Q: What does DFT-LDA give for a (10-10) film of molybdenum monocarbide (about 10 Å thick)?
A: The workfunction is 4.84 eV.

Task: estimate the PBE+D3(BJ) result for a sheet of 1T-SnSe2 [P-3m1] (5 layers).
Answer: cleavage energy 0.38 J/m^2

Q: What does DFT (PBEsol) give for the (11-20) surface of ordered SnSe0.5Te0.5 [R-3m, no. 166] (4.3 Å film)?
A: The VBM depth below vacuum is 4.74 eV.

Q: What does DFT (PBE) give for AgCo [P-6m2, no. 187]?
A: The E_form is 0.44 eV per atom.

Q: What does PBEsol+D3(BJ) give for the (11-20) surface of PbSiGe2 [R3m] (6.3 Å film)?
A: The computed bandgap is 0.00 eV.

Q: What does r2SCAN meta-GGA give for the (110) surface of silicon diselenide [I-42d, no. 122] (10.0 Å film) (remark: doubtful: it includes the strain energy of another functional's geometry)?
A: The E_surf is 0.52 J/m^2.

Task: estimate the PET-MAD-S 1.6 (machine-learned potential) result for Li2HCl [R-3m, no. 166].
Answer: shear modulus (VRH average) 14.63 GPa, VRH-averaged elastic modulus E 37.92 GPa, stiffness matrix element C11 64.57 GPa, stiffness matrix element C12 28.49 GPa, stiffness matrix element C13 7.57 GPa and stiffness matrix element C33 64.86 GPa

Q: What does revPBE give for ordered Hf0.2Zr0.4Ti0.4N [R-3m, no. 166]?
A: The average DOS within approximately ±0.4 eV of the Fermi level is 0.352 states/eV per atom.

Q: What does DFT-LDA give for a P-on-Te substitution (site 1 of 3) in MoTiSeTe3 [P3m1, no. 156] (1 in 12)?
A: The average DOS within approximately ±0.4 eV of the Fermi level is 0.440 states/eV per atom.

Task: estimate the WC result for neutral Nb on the Ru site in L21 AlRu2Nb (32-atom cell, from the pure elements) (remark: doubtful: it includes the strain energy of another functional's geometry).
Answer: defect formation energy 2.10 eV

Q: What does DFT (PBE) give for In substituting for Si in B20 CoSi [P213] (1 in 16) (remark: doubtful)?
A: The substitution energy E_sub is 2.66 eV.

Q: What does DFT (PBE) give for Ru3AlZr2 [P-3m1, no. 164]?
A: The E_form is -0.72 eV per atom.

Task: estimate the DFT-LDA result for Ti2VMoN2 [Imm2] (remark: doubtful: it includes the strain energy of another functional's geometry).
Answer: E_form -1.26 eV per atom

Q: What does DFT-LDA give for the (110) surface of Al2NiMn [P4/mmm, no. 123] (5.9 Å film)?
A: The workfunction is 4.92 eV.

Task: estimate the PET-MAD-S 1.6 (machine-learned potential) result for ordered Ga0.6Al0.4P [R3m, no. 160].
Answer: cell volume per atom 20.4 Å³ per atom

Task: estimate the LAK result for PbGe2Si3C6 [P31m].
Answer: computed bandgap 2.34 eV

Q: What does DFT (PBEsol) give for the (0001) surface of dhcp cobalt [P6_3/mmc, no. 194] (9.9 Å film)?
A: The workfunction is 5.08 eV.
Experiment gives Co (hcp, P63/mmc) a work function of 5.1 eV ((0001) face, 300 K, photoemission).

Task: estimate the DFT (PBEsol) result for the (100) surface of PtIrGeSi [Pmn2_1, no. 31] (3.6 Å film).
Answer: workfunction 4.74 eV

Q: What does PBE+D3(BJ) give for an Al-on-Si substitution (site 1 of 5) in PbSi5C6 [P3m1, no. 156] (1 in 15)?
A: The computed maximum bandgap in the neighbourhood of the Fermi energy is 1.152 eV and the computed ε(lowest unoccupied) − ε(highest occupied) is 0.000 eV.

Task: estimate the DFT (PBEsol) result for the (110) surface of bcc molybdenum (20.1 Å film).
Answer: computed bandgap 0.00 eV
As measured, bulk Mo (Im-3m) has a band gap of 0 eV (a metal, no gap).

Q: What does r2SCAN meta-GGA give for neutral Se on the S site in ordered CdSe0.75S0.25 [Pm-3m, no. 221] (32-atom cell, from the pure elements)?
A: The defect formation energy is 0.03 eV.

Q: What does rev-vdW-DF2 give for a sheet of ordered GeS0.5Se0.5 [P2_1/m, no. 11] (3 layers)?
A: The cleavage energy is 0.51 J/m^2.

Task: estimate the DFT-LDA result for an Al-on-Ge substitution in rhombohedral germanium monotelluride (1 in 16) (remark: doubtful: it includes the strain energy of another functional's geometry).
Answer: substitution energy E_sub -0.17 eV

Task: estimate the DFT (PBEsol) result for the (0001) surface of C40 vanadium disilicide (8.5 Å film).
Answer: mean nearest-neighbour distance 2.465 Å, separation of the film's two opposite outermost atomic planes 6.426 Å and min. internuclear distance 2.421 Å